MACE-MPA-0 (machine-learned potential) run on YNbO4 [P21], +1.5% uniaxial strain along [001] finished: volume = 12.6 A^3/atom; vs observed: unstrained YNbO4 (C2/c): volume 12.36 Å³/atom (diffraction)
PBE run on Zr4Hf3Ge [No. 25], cell parameters taken from Hf3Zr4Sn finished: mean nearest-neighbor separation = 3.095 Å, mean bond length between the Ge site and its 12 nearest neighbours = 3.144 Å
rev-vdW-DF2 run on GeSSe [No. 12] finished: mean density of states in a window of roughly ±0.2 eV centred on EF = 0.147 states/eV per atom, Hill-averaged shear modulus GH = 19.85 GPa, Hill Young's modulus EH = 50.49 GPa, νH = 0.272
PBE run on Zr2Li4SiGeO10 [No. 115] finished: volume = 11.6 A^3/atom
PBEsol run on HfMoS4, sheet, on the lattice of TiMoS4 finished: mean density of states in a window of roughly ±0.2 eV centred on EF = 0.519 states/eV per atom
PBEsol run on Sn3In [No. 225], uniaxial strain ε = -0.8% along [111] finished: volume = 26.3 A^3/atom
PBE run on Rb2MoO4 [C2/m] finished: volume = 21.7 A^3/atom; vs observed: volume 20.24 Å³/atom (diffraction)
PET-MAD-S 1.6 (machine-learned potential) run on Si2CGe [No. 31], (001) in-plane biaxial strain of +1.5% finished: elastic strain energy = 4.219 meV per atom, direction-averaged in-plane stress σip (positive for tension) = 2.993 GPa
PBE run on TiNb4Ta3C4 [No. 156] finished: mean density of states in a window of roughly ±0.4 eV centred on EF = 0.479 states/eV per atom
AM05 run on HfZrO4 (hafnium zirconate) [No. 115], [110], [001] shear strain component = +3.38% finished: electron band mass = 0.82 mₑ
PBEsol run on InBPSb [No. 25] finished: volume = 21.2 A^3/atom
PBEsol run on ScAlTe2H2 [Pmm2] (remark: doubtful: the k-mesh, or the interpolation on it, may be too coarse) finished: mean density of states in a window of roughly ±0.2 eV centred on EF = 0.203 states/eV per atom
PBEsol run on SnInAg [No. 156] finished: mean density of states in a window of roughly ±0.2 eV centred on EF = 0.426 states/eV per atom, Fermi velocity averaged over the Fermi surface = 9.746 10⁵ m/s
revPBE run on Ge (germanium) (remark: without LO-TO splitting) finished: highest phonon wavenumber at q = 0 (without LO–TO splitting) = 270 cm^-1; vs observed: highest zone-centre phonon 300.7 cm⁻¹ (diamond, single crystal, 298 K, Raman scattering)
PBE run on TiO2 [P3121] finished: volume = 20.1 A^3/atom; vs observed: TiO2 (P42/mnm): volume 10.41 Å³/atom (diffraction)
PBE0 run on hexagonal cesium cadmium tribromide finished: calculated bandgap energy = 4.67 eV; vs observed: optical gap 4.1 eV (experimental value quoted from earlier work)
PBEsol run on InScO2Se [No. 10], under an applied pressure of 15 GPa finished: a = 4.001 Å, lattice parameter b = 3.288 Å, c-axis lattice parameter = 5.825 Å, density = 6.168 g/cc, mean nearest-neighbor separation = 2.111 Å, shortest bond length from Sc to its first coordination sphere = 1.952 Å
PBEsol run on CeO2 (ceric oxide) [No. 141] finished: volume = 17.9 A^3/atom; vs observed: CeO2 (Fm-3m): volume 13.20 Å³/atom (diffraction)
r²SCAN run on CoNbTe2, 2D sheet, -2% in-plane biaxial strain finished: electron work function = 4.49 eV
PBEsol run on Sn4Cu2NiPd [No. 164] finished: formation energy = -0.26 eV per atom
r²SCAN run on Pd4SiGe3 [No. 6], under an applied pressure of 10 GPa finished: a = 5.661 Å, lattice parameter b = 3.419 Å, c-axis lattice parameter = 6.155 Å, density = 9.362 g/cc, mean nearest-neighbor separation = 2.452 Å, shortest bond length from Ge to its first coordination sphere = 2.467 Å
PBE run on Ni3Hf2Si4 [No. 64] finished: net magnetic moment μ = 0.00 μB per atom
SCAN run on Mn3GaN (manganese gallium nitride) [No. 221] finished: calculated bandgap energy = 0.00 eV
r²SCAN run on high cristobalite (silicon(IV) oxide), uniaxial strain ε = +2.4% along [001] finished: volume = 17.0 A^3/atom; vs observed: unstrained SiO2 (Fd-3m): volume 15.04 Å³/atom (diffraction)